crystal & space group & case & functional & remark & result & observed \\
\hline
Li$_3$VNi$_3$O$_8$ & R$\bar{3}$m, no. 166 & - & DFT (PBE) & - & volume 9.4 Å³ per atom & - \\
ZrSi2O6 & C222 & - & PET-MAD-S 1.6 (machine-learned potential) & - & volume 17.0 Å³ per atom & - \\
CoTiAl & I4mm, no. 107 & - & DFT (PBEsol) & - & lowest optical phonon at the zone centre (negative if imaginary) 192.4 cm⁻¹ & - \\
GeSi$_5$C$_5$Sn & P3m1, no. 156 & - & DFT (PBE) & - & density of states within about 0.4 eV of the Fermi level 0.154 states/eV per atom & - \\
ordered AlSb$_{0.25}$P$_{0.75}$ & P$\bar{4}$3m, no. 215 & uniaxial strain ∥ [001]: +2% & DFT (r2SCAN) & - & calculated smallest direct gap 0.834 eV & - \\
Ti2S3Se & P3m1 & - & rev-vdW-DF2 & - & volume 19.4 Å³ per atom & - \\
AuAlSe$_2$ & Pmn2$_1$, no. 31 & uniaxial strain ∥ [100]: +2.4% & rVV10 & - & calculated smallest direct gap 0.407 eV & - \\
YGaSc$_2$Al$_2$N$_6$ & C2, no. 5 & external pressure of 4 GPa & PET-OMat-S+D3(BJ) (machine-learned potential) & - & volume 10.4 Å³ per atom & - \\
CaF$_2$ & Fm$\bar{3}$m, no. 225 & under biaxial strain of +2% in the (001) plane, other dimensions fixed & DFT (PBEsol) & without LO-TO splitting & top optical phonon 312 cm⁻¹ & unstrained CaF2 (fluorite, Fm-3m): highest zone-centre phonon = 323 cm⁻¹ (single crystal, 300 K, Raman spectroscopy) \\
NiHI & P63/mmc & - & DFT (PBE) & doubtful & density of states within about 0.2 eV of the Fermi level 0.476 states/eV per atom & - \\
Y2Cl3 & C2/m & +3.6% biaxial strain in the (001) plane, other dimensions held & AM05 & - & mean electron mass 2.32 electron masses & - \\
pyrite-type PdSe$_2$ & - & biaxially strained by +1.5% in the (110) plane & DFT-LDA & - & density of states within about 0.4 eV of the Fermi level 0.580 states/eV per atom; energy relative to the unstrained cell 2.877 meV/atom; mean in-plane stress, positive in tension 1.744 GPa & - \\
PbCdTe2 & R-3m & +0.75% biaxial strain in the (0001) plane & DFT (PBEsol) & - & strain normal to the (0001) plane -0.833 % & - \\
PTeSbSe$_2$ & - & nanosheet, constrained to the PTeAsSe$_2$ lattice & hybrid DFT (HSE06) & doubtful & electron affinity 4.17 eV & - \\
Mg$_2$Sb$_2$O$_7$ & C2/m, no. 12 & - & HSE06@PBE & - & calculated band gap 4.07 eV & - \\
ZrPtS$_4$ & P2/m, no. 10 & biaxially strained by -1% in the (100) plane & GW (G0W0 from PBEsol) & - & calculated smallest direct gap 1.296 eV & - \\